First-principles data

At the GGA-PBE level, NiSbS in P213 shows a volume of 18 Å³/atom. As measured, it has a volume of 17.41 Å³/atom (diffraction).
At the GGA-PBE level, Mg$_{2}$Nb$_{4}$O$_{7}$ in P4/mmm, #123 shows a volume of 12 Å³/atom.
According to r2SCAN meta-GGA, Ba2RhNbO6 in P-6m2 has a volume of 14 Å³/atom.
At the r²SCAN+rVV10 level, KP$_{2}$SbSe$_{6}$ in P2$_{1}$, #4 shows a volume of 27 Å³/atom. Experiment gives KP2SbSe6 (P21) a volume of 27.52 Å³/atom (diffraction).
According to r2SCAN meta-GGA, NO$_{3}$Y$_{3}$ in Pm$\bar{3}$m, #221 has a volume of 15 Å³/atom.
According to r2SCAN meta-GGA, MoCrB8 in P2/m has a volume of 8 Å³/atom.
According to r²SCAN+U, BaMo$_{2}$Nb$_{2}$O$_{12}$Sr$_{3}$ in P$\bar{4}$, #81 has a volume of 13 Å³/atom.
According to GGA-PBE, Cl$_{11}$Ga$_{2}$Tl$_{7}$ in P1, #1 has a volume of 38 Å³/atom.
At the r2SCAN meta-GGA level, B2 AlPt shows a volume of 14 Å³/atom.
According to r2SCAN meta-GGA, Al4SiO2N4 in R3m has a volume of 10 Å³/atom.
According to r2SCAN meta-GGA, C$_{2}$MnTb in Amm2, #38 has a volume of 13 Å³/atom.
At the GGA-PBE level, hexagonal BiNa$_{3}$ in P6$_{3}$/mmc, #194 shows a volume of 32 Å³/atom.
At the r²SCAN+U level, HNiO$_{2}$ in C2/c, #15 shows a volume of 8 Å³/atom.
At the r2SCAN meta-GGA level, AuBaSn in Pnma, #62 shows a volume of 29 Å³/atom.
At the r²SCAN+rVV10 level, CoMnS$_{2}$ in P3m1, #156 shows a volume of 19 Å³/atom.
At the r2SCAN meta-GGA level, Au$_{4}$Cl$_{7}$I in P1, #1 shows a volume of 31 Å³/atom.